Task: estimate the DFT-PBEsol result for FeCo2Ni (#119) (+0.8% biaxial strain in the (001) plane) (remark: doubtful).
Answer: mean in-plane stress, positive in tension 2.019 GPa

Q: What does SevenNet-0 (machine-learned potential) give for Sr2HgPAs (#36) (remark: doubtful: it relaxed to a cell whose proportions differ from the given one's by over 8%)?
A: The bulk modulus is 32 GPa.

Task: estimate the DFT (r2SCAN) result for BaZnPb6 (#123) (on the lattice of BaZnIn6).
Answer: mean distance to the nearest neighbour 2.985 Å and mean distance from the Pb site to its 5 nearest neighbours 2.928 Å

Task: estimate the DFT (LDA) result for CrV2S4 (#2).
Answer: calculated band gap 0.0 eV

Q: What does DFT-PBEsol give for In2Au2Sn3 (#139) (+1.5% uniaxial strain along [010])?
A: The volume is 23 Å³ per atom.

Q: What does BEEF-vdW give for CrPt2Cu (P4/mmm)?
A: The density of states within about 0.4 eV of the Fermi level is 0.628 states/eV per atom and the largest spin moment on one atom is 2.474 μB.

Task: estimate the HSE06+D3(BJ) result for C14H9I (#62) (at 1.5 GPa) (remark: doubtful).
Answer: hole mass (harmonic mean over directions) 2.360 m_e

Task: estimate the rigid-ion Morse (force field) result for MgTiO3 (#63) (remark: without LO-TO splitting).
Answer: highest zone-center phonon frequency 789 cm⁻¹
In the lab, MgTiO3 (R-3) shows a highest zone-centre phonon of 714 cm⁻¹ (powder, 293 K, Raman spectroscopy).